DFT results

| Compound | Symmetry | System | expt. | Theory | Remark | Result |
|---|---|---|---|---|---|---|
| monoclinic LuSbI₆ | No. 5 | - | - | SevenNet-0+D3(BJ) (machine-learned potential) | without LO-TO splitting | ω_max(Γ) 125 cm⁻¹ |
| monoclinic ordered Sn₀.₅Si₀.₅PbO₄ | No. 10 | - | - | vdW-DF3-opt2 | - | volume 12.2 Å³ per atom |
| TaTi3 | I4/mmm | - | - | PBEsol | - | volume 16.9 Å³ per atom |
| cubic ordered Hf₀.₂₅Ti₀.₇₅N | No. 221 | - | - | r2SCAN+D3(BJ) | - | ΔE_f -1.98 eV/atom |
| orthorhombic ordered Sn₀.₄Si₀.₁Ge₀.₅ | No. 44 | -2% biaxial strain in the (010) plane | - | LDA | - | volume 25.1 Å³ per atom |
| trigonal Al₃N₂P | No. 156 | +4.5% shear strain between [0001] and [11-20] | - | LDA | - | density of electronic states g(E) within roughly 0.4 eV on either side of the Fermi level 0.057 states/eV per atom |
| rhombohedral AgNO₃ | No. 167 | - | AgNO3 (Pbca): volume 12.97 Å³/atom (diffraction) | MACE-MPA-0 (machine-learned potential) | - | volume 14.4 Å³ per atom |
| cotunnite HfO2 | Pnma | -2% uniaxial strain along [010] | - | PET-OMat-S (machine-learned potential) | - | strain energy 3.204 meV/atom; applied uniaxial stress (σ > 0 for tension) -5.227 GPa |
| rhombohedral SiSbSe₃ | No. 148 | - | - | optB88-vdW | - | lowest zone-centre optic mode frequency (negative when imaginary) 38.03 cm⁻¹ |
| Ag2Bi2SeTe3 | C2/m | - | - | PBEsol | - | volume 27.0 Å³ per atom |
| monoclinic Sn₃Ge₃S₃Te₂Se | No. 8 | - | - | PBEsol | - | transverse sound velocity v_t of the polycrystalline aggregate 2.184 km s⁻¹; Θ_D (elastic) 248.8 K |
| tetragonal V₃Ta₂WC₆ | No. 99 | - | - | HSE06 | - | volume 9.9 Å³ per atom |